First-principles data

In4GaNSb4 (R3m)
functional: PET-MAD-S 1.6 (machine-learned potential)
V/N: 30 Å^3/atom

6H-SiC
functional: WC
V/N: 10 Å^3/atom
expt.: volume 10.36 Å³/atom (6-layer polytype, diffraction)

Pb3HfTi2O9 (P4mm)
functional: mBEEF
remark: doubtful: it relaxed to a cell whose proportions differ from the given one's by over 8%
V/N: 14 Å^3/atom

CrB-type YSi, under uniaxial strain of -0.8% in the [100] direction
functional: OFR2
V/N: 21 Å^3/atom